DFT results

monoclinic In2PbGeTe2 [Cm], +1% (001) biaxial strain / rVV10 / unit-cell edge length a 7.870 Å / b-axis length 4.542 Å / c lattice constant 12.62 Å / mass density 5.754 g/cm^3 / ⟨dNN⟩ 2.825 Å / distance from germanium to the closest atom in its first coordination shell 2.682 Å
tetragonal YRu2GeSi [I4mm] / r2SCAN / unit-cell edge length a 4.198 Å / c lattice constant 9.685 Å / mass density 7.623 g/cm^3 / ⟨dNN⟩ 2.530 Å / distance from silicon to the closest atom in its first coordination shell 2.348 Å / distance from Si to its farthest first-shell neighbor 2.556 Å
In5As2Sb3 [R3m], +0.75% biaxial strain in the (11-20) plane / r2SCAN / unit-cell edge length a 4.534 Å / c lattice constant 55.66 Å / mass density 5.513 g/cm^3 / ⟨dNN⟩ 2.739 Å / distance from indium to the closest atom in its first coordination shell 2.657 Å / distance from In to its farthest first-shell neighbor 2.857 Å
orthorhombic GaAl2P3 [Imm2], -2% uniaxial deformation along [100] / r2SCAN / unit-cell edge length a 3.789 Å / b-axis length 11.60 Å / c lattice constant 5.512 Å / mass density 2.969 g/cm^3 / ⟨dNN⟩ 2.352 Å / distance from aluminum to the closest atom in its first coordination shell 2.352 Å
InGaN2 [P-4m2] / r2SCAN / unit-cell edge length a 3.345 Å / c lattice constant 4.798 Å / mass density 6.575 g/cm^3 / ⟨dNN⟩ 2.020 Å / distance from indium to the closest atom in its first coordination shell 2.145 Å / distance from In to its farthest first-shell neighbor 2.145 Å
monoclinic KTl2TaO4 [Cm] / r2SCAN / unit-cell edge length a 10.53 Å / b-axis length 6.361 Å / c lattice constant 5.944 Å / mass density 6.767 g/cm^3 / ⟨dNN⟩ 2.102 Å / angle between the a and c axes of the conventional cell 121.4 degrees
hexagonal Li3Sb [P63/mmc] / PBEsol / unit-cell edge length a 4.637 Å / c lattice constant 8.249 Å / mass density 3.082 g/cm^3 / ⟨dNN⟩ 2.678 Å; vs measured: a = 4.71, c = 8.33 Å (DO18), density = 2.98 g/cm³ (α, from unit cell)
hexagonal La2AuZnSi2 [P-6m2] / PBEsol / unit-cell edge length a 4.250 Å / c lattice constant 8.578 Å / mass density 7.381 g/cm^3 / ⟨dNN⟩ 2.717 Å
Ru5Pt [P-6m2] / r2SCAN / unit-cell edge length a 2.715 Å / c lattice constant 12.98 Å / mass density 14.04 g/cm^3 / ⟨dNN⟩ 2.623 Å
MgIn2ZnF6 [Fm-3m] / r2SCAN / unit-cell edge length a 8.188 Å / mass density 5.244 g/cm^3 / ⟨dNN⟩ 2.204 Å
Ga2NAs [P3m1] / r2SCAN / unit-cell edge length a 3.598 Å / c lattice constant 11.89 Å / mass density 5.692 g/cm^3 / ⟨dNN⟩ 2.112 Å
orthorhombic K3F2Br [Immm], +4.5% uniaxial deformation along [100] / r2SCAN / unit-cell edge length a 4.504 Å / b-axis length 5.194 Å / c lattice constant 13.19 Å / mass density 2.531 g/cm^3 / ⟨dNN⟩ 2.710 Å / distance from bromine to the closest atom in its first coordination shell 3.437 Å
rhombohedral Sc2Se3 [R-3c] / HSE06 / unit-cell edge length a 6.751 Å / c lattice constant 18.43 Å / mass density 4.477 g/cm^3 / ⟨dNN⟩ 2.683 Å / Se–neighbour distance averaged over the 4 closest atoms 2.705 Å; vs measured: Sc2Se3 (Sc2S3 type, orthorhombic, Fddd): density = 4.55 g/cm³ (298 K)
HfIn3 [Fmmm] / r2SCAN / unit-cell edge length a 5.992 Å / b-axis length 6.002 Å / c lattice constant 9.809 Å / mass density 9.845 g/cm^3 / ⟨dNN⟩ 2.996 Å / Hf–neighbour distance averaged over the 12 closest atoms 3.161 Å
tetragonal CoNi2 [I4/mmm], +1% (001) biaxial strain / r2SCAN / unit-cell edge length a 2.471 Å / c lattice constant 10.47 Å / mass density 9.162 g/cm^3 / ⟨dNN⟩ 2.464 Å / distance from nickel to the closest atom in its first coordination shell 2.464 Å / distance from Ni to its farthest first-shell neighbor 2.479 Å
LaCoSi2 [Cmcm] / PBEsol / unit-cell edge length a 4.107 Å / b-axis length 16.92 Å / c lattice constant 4.006 Å / mass density 6.059 g/cm^3 / ⟨dNN⟩ 2.504 Å
trigonal ordered In0.5Al0.5N [P3m1] / PBEsol / unit-cell edge length a 3.307 Å / c lattice constant 5.449 Å / mass density 5.463 g/cm^3 / ⟨dNN⟩ 1.953 Å / distance from aluminum to the closest atom in its first coordination shell 1.866 Å / distance from Al to its farthest first-shell neighbor 1.985 Å
SbTeS [P-1] / PBEsol / unit-cell edge length a 4.096 Å / b-axis length 6.460 Å / c lattice constant 7.363 Å / mass density 5.579 g/cm^3 / ⟨dNN⟩ 2.559 Å / S–neighbour distance averaged over the 3 closest atoms 2.671 Å
hexagonal Sc2SbSe [P-6m2] / r2SCAN / unit-cell edge length a 4.008 Å / c lattice constant 6.730 Å / mass density 5.155 g/cm^3 / ⟨dNN⟩ 2.847 Å
tetragonal ordered Mg0.5Cd0.5Te [P-4m2], +3% (001) biaxial strain / r2SCAN / unit-cell edge length a 4.750 Å / c lattice constant 6.207 Å / mass density 4.648 g/cm^3 / ⟨dNN⟩ 2.825 Å / distance from cadmium to the closest atom in its first coordination shell 2.861 Å / distance from Cd to its farthest first-shell neighbor 2.861 Å
orthorhombic In2Ga2AlSb5 [Imm2] / r2SCAN / unit-cell edge length a 4.459 Å / b-axis length 22.30 Å / c lattice constant 6.310 Å / mass density 5.319 g/cm^3 / ⟨dNN⟩ 2.695 Å
wurtzite ZnSe / PBEsol / unit-cell edge length a 3.980 Å / c lattice constant 6.540 Å / mass density 5.345 g/cm^3 / ⟨dNN⟩ 2.441 Å / distance from zinc to the closest atom in its first coordination shell 2.441 Å / distance from Zn to its farthest first-shell neighbor 2.446 Å; vs measured: a = 3.98, c = 6.53 Å (wurtzite), density = 5.266 g/cm³ (wurtzite)
CuAu-I-type MnPd / r2SCAN / unit-cell edge length a 2.892 Å / c lattice constant 3.558 Å / mass density 9.005 g/cm^3 / ⟨dNN⟩ 2.710 Å / distance from palladium to the closest atom in its first coordination shell 2.710 Å / distance from Pd to its farthest first-shell neighbor 2.892 Å; vs measured: a = 2.877, c = 3.585 Å (diffraction)
tetragonal Sr2Fe2OSe2F2 [I4/mmm] / r2SCAN / unit-cell edge length a 4.073 Å / c lattice constant 18.73 Å / mass density 5.334 g/cm^3 / ⟨dNN⟩ 2.383 Å / distance from strontium to the closest atom in its first coordination shell 2.478 Å / distance from Sr to its farthest first-shell neighbor 2.478 Å